Computed values

crystal  space group  case  theory  remark  result  experiment
rhombohedral BaCaIrGa  #160  -  WC  -  DOS near E_F (about ±0.2 eV) 0.813 states/eV per atom  -
B19 VPt  Pmma  +4.5% uniaxial strain along [001]  r2SCAN meta-GGA  -  DOS near E_F (about ±0.2 eV) 1.033 states/eV per atom; average electron speed at the Fermi level 3.152 10⁵ m/s; elastic strain energy 25.77 meV atom⁻¹; applied uniaxial stress (σ > 0 for tension) 12.35 GPa  -
cubic CdO  #221  -  r2SCAN+D3(BJ)  -  DOS near E_F (about ±0.2 eV) 0.265 states/eV per atom; average electron speed at the Fermi level 1.475 10⁵ m/s; relative energy (rocksalt phase = 0) 406.8 meV atom⁻¹  -
cubic ZrFe4Au  #216  -1.5% biaxial strain in the (001) plane  r2SCAN+rVV10  -  DOS near E_F (about ±0.2 eV) 0.430 states/eV per atom; spin polarization near the Fermi level -18.80 %; maximum local spin moment 2.628 μ_B  -
SrPdSb  P-6m2  +1% uniaxial strain along [1-100]  LAK  -  DOS near E_F (about ±0.2 eV) 0.509 states/eV per atom; average electron speed at the Fermi level 6.006 10⁵ m/s; elastic strain energy 0.714 meV atom⁻¹; applied uniaxial stress (σ > 0 for tension) 0.858 GPa  -
Sc5Te  P4/mmm  -  AM05  -  DOS near E_F (about ±0.2 eV) 1.451 states/eV per atom  -
AuSn2  Pnnm  -  BEEF-vdW  doubtful: it relaxed to a cell whose proportions differ from the given one's by over 8%  DOS near E_F (about ±0.2 eV) 0.384 states/eV per atom  -
Sr2Zn2In2Al3Ga  C2  -  HSE06 hybrid DFT  -  DOS near E_F (about ±0.2 eV) 0.210 states/eV per atom  -
orthorhombic InAl2PAs2  #71  on the lattice of GaAl2PAs2  HSE06 hybrid DFT  -  DOS near E_F (about ±0.2 eV) 0.278 states/eV per atom  -
β-WP2  -  +6.75% shear strain between [010] and [100]  r2SCAN meta-GGA  -  DOS near E_F (about ±0.2 eV) 0.166 states/eV per atom; Drude ħω_p (rms average over x, y and z) 2.302 eV; ρ × λ (directional average) 42.91 10⁻¹⁶ Ω m²; elastic strain energy 28.64 meV atom⁻¹; tangential stress 9.130 GPa  -
TiN  P-62m  -  TPSS  -  DOS near E_F (about ±0.2 eV) 0.875 states/eV per atom  -
tetragonal Ti2VSi2  #127  +1% uniaxial strain along [110], other dimensions held  r2SCAN meta-GGA  -  DOS near E_F (about ±0.2 eV) 0.502 states/eV per atom; elastic strain energy 1.540 meV atom⁻¹; applied uniaxial stress (σ > 0 for tension) 3.282 GPa  -
tetragonal CdCuTeF  #129  -  r2SCAN meta-GGA  -  DOS near E_F (about ±0.2 eV) 0.228 states/eV per atom  -
cubic AuIn2  #225  -  HSE06 hybrid DFT  -  DOS near E_F (about ±0.2 eV) 0.304 states/eV per atom; average electron speed at the Fermi level 13.86 10⁵ m/s  -
cubic ZrPtPdIn  #216  -  HSE03  -  DOS near E_F (about ±0.2 eV) 0.534 states/eV per atom; average electron speed at the Fermi level 5.063 10⁵ m/s; modulus of rigidity (Hill average) 37.59 GPa; VRH-averaged elastic modulus E 104.7 GPa; c11 185.0 GPa; c12 151.7 GPa  -
LiSnAs  P63mc  -  DFT (PBEsol)  -  DOS near E_F (about ±0.2 eV) 0.281 states/eV per atom; c11 71.95 GPa; c12 78.27 GPa; c13 6.26 GPa; c33 50.98 GPa; c44 5.87 GPa  -
orthorhombic NbTa2Ge2Si4  #21  -  r2SCAN+SOC  -  DOS near E_F (about ±0.2 eV) 0.340 states/eV per atom  -
1T-VTe2  P-3m1  -3% biaxial strain in the (0001) plane  MS0  -  DOS near E_F (about ±0.2 eV) 0.455 states/eV per atom; average electron speed at the Fermi level 3.153 10⁵ m/s; spin polarization near the Fermi level 60.88 %; maximum local spin moment 1.548 μ_B  -
L10 FePt  #123  -  WC  -  DOS near E_F (about ±0.2 eV) 0.674 states/eV per atom; average electron speed at the Fermi level 4.838 10⁵ m/s; spin polarization near the Fermi level -39.69 %; maximum local spin moment 2.943 μ_B  ordered moment 2.8 μB (for Fe, by neutron diffraction, on a bulk sample)
In2AlP3  Cm  -  r2SCAN meta-GGA  -  DOS near E_F (about ±0.2 eV) 0.301 states/eV per atom  -
hexagonal Ti6BAs2  #189  -  OFR2  -  DOS near E_F (about ±0.2 eV) 0.388 states/eV per atom  -
cubic Zn2Ge  #225  -  DFT (PBEsol)  -  DOS near E_F (about ±0.2 eV) 0.211 states/eV per atom; average electron speed at the Fermi level 10.35 10⁵ m/s; modulus of rigidity (Hill average) 14.83 GPa; VRH-averaged elastic modulus E 41.67 GPa; c11 85.91 GPa; c12 66.67 GPa  -
Nb3Mo  Immm  -  DFT (PBEsol)  -  DOS near E_F (about ±0.2 eV) 0.976 states/eV per atom; average electron speed at the Fermi level 4.852 10⁵ m/s; modulus of rigidity (Hill average) 47.80 GPa; VRH-averaged elastic modulus E 133.0 GPa; Poisson's ratio (Hill) 0.391; longitudinal wave speed c_L in a polycrystal 5.387 km s⁻¹  -
1T-TiS2  #164  -2% uniaxial strain along [11-20]  AM05  -  DOS near E_F (about ±0.2 eV) 0.178 states/eV per atom; average electron speed at the Fermi level 3.007 10⁵ m/s  -